At the PBEsol level, AgCuTi4 [P4/mmm] shows a DOS within ~0.2 eV of EF of 0.632 states/eV per atom.
At the PBEsol level, substitutional Ge on the Sb site in Al4As2PSb [Pm] (1 out of 4) shows an energy of substitution of 0.72 eV.
According to LDA, rock-salt lead monotelluride [Fm-3m] has a V/N of 32.0 Å³ per atom. As measured, it has a volume of 33.90 Å³/atom (diffraction).
At the PET-OMAD-S (machine-learned potential) level, PbSSeSn [P3m1] shows an E_f of -0.44 eV per atom.
According to PBE, PtS4Zr [Imma] has a crystal density of 5.248 g/cm^3, an average distance from each atom to its closest neighbor of 2.458 Å, a lattice parameter a of 7.322 Å, a b of 7.388 Å, a c-axis length of 9.699 Å and a mean separation ⟨d⟩ between platinum and its 6 closest neighbors of 2.434 Å.
At the HSE06 level, MoSe4W [P-6m2] shows a calculated largest Eg near the Fermi energy of 1.410 eV and a calculated occupied-unoccupied gap of 1.410 eV. In the lab, Mo0.5W0.5Se2 (monolayer, P63/mmc) shows an optical gap of 1.65 eV (monolayer, 12 K, photoluminescence).
At the LDA level, the (101) facet of dinickel boride (Ni2B) [I4/mcm] (film 6.5 angstroms in thickness) (remark: doubtful: it includes the strain energy of another functional's geometry) shows a γ_surf of 2.97 J/m2.
At the PBEsol level, a neutral Mo vacancy in WMoSSe3 [P3m1] (under -2% of biaxial strain in the (0001) plane, 24-atom cell) shows a calculated occupied-unoccupied gap of 0.000 eV.
At the PBE level, the (001) facet of rhenium ditelluride (ReTe2) [Pa-3] (film 13.1 angstroms in thickness) (remark: doubtful: it includes the strain energy of another functional's geometry) shows a γ_surf of 0.61 J/m2.
According to PBEsol, HfO4Sn [Cmmm] has a lattice parameter a of 6.772 Å, a b of 6.824 Å, a c-axis length of 3.197 Å, a crystal density of 8.118 g/cm^3, an average distance from each atom to its closest neighbor of 2.073 Å and a mean separation ⟨d⟩ between tin and its 6 closest neighbors of 2.079 Å.
According to r²SCAN, a neutral Se-on-S antisite in Hf2SSe2Te [Pm] (24-atom supercell, referenced to the pure elements) (remark: doubtful: it includes the strain energy of another functional's geometry) has a formation energy E_f of 0.42 eV.
At the HSE06 level, the (110) facet of NaCl-type caesium fluoride (film 4.3 angstroms in thickness) shows a conduction band minimum below the vacuum level of 0.86 eV.
According to r²SCAN, the (100) facet of Pb2Se3Sn [Immm] (film 4.3 angstroms in thickness) has a conduction band minimum below the vacuum level of 3.24 eV.
At the SevenNet-0 (machine-learned potential) level, titanium(IV) oxide (TiO2) [P3221] shows a V/N of 20.1 Å³ per atom. Experimentally, TiO2 (P42/mnm) has a volume of 10.41 Å³/atom (diffraction).
At the PBEsol level, the (101) facet of hafnium(IV) oxide (HfO2) [P42/nmc] (film 8.8 angstroms in thickness) shows a calculated minimum direct band gap of 4.487 eV. As measured, bulk HfO2 (phase not stated) has a smallest direct gap of 5.9 eV.
At the PBE level, the (10-10) surface of TaMoN2 [P-3m1] (7.5 Å film) shows a WF of 4.42 eV.
At the WC level, the (0001) facet of hcp zinc metal (film 9.8 angstroms in thickness) shows a DOS within ~0.2 eV of EF of 0.211 states/eV per atom.
According to PBE+D3(BJ), a neutral S vacancy (site 2 of 2) in 3R-MoS2 [R3m] (under +1.5% of biaxial strain in the (0001) plane, 36-atom cell, Mo-rich) has a formation energy E_f of 1.82 eV.
At the PBE level, substitutional Zr on the Y site in F4RbY [R-3m] (1 out of 4) shows a calculated largest Eg near the Fermi energy of 6.389 eV and a calculated occupied-unoccupied gap of 0.000 eV.
At the LDA level, Zn substituting for Al in β-LiAl [Fd-3m] (12.5% Zn) (remark: doubtful) shows a DOS within ~0.4 eV of EF of 0.167 states/eV per atom.
According to PBEsol, the (010) facet of AsPTa2 [Imm2] (film 6.8 angstroms in thickness) has a WF of 4.83 eV.
According to PBE, AlGaInSb3 [P1] has a V/N of 32.0 Å³ per atom.
According to Stillinger-Weber (force field), CdHgSTe [R3m] has a VRH shear modulus G of 20.70 GPa, a VRH-averaged elastic modulus E of 54.72 GPa, an elastic modulus C11 of 79.91 GPa, an elastic modulus C12 of 38.34 GPa, an elastic modulus C13 of 34.35 GPa and an elastic modulus C33 of 85.65 GPa.
According to PBEsol, the (11-20) facet of nickel disilicide (NiSi2) [P-3m1] (film 4.3 angstroms in thickness) (remark: doubtful) has a DOS within ~0.2 eV of EF of 0.394 states/eV per atom.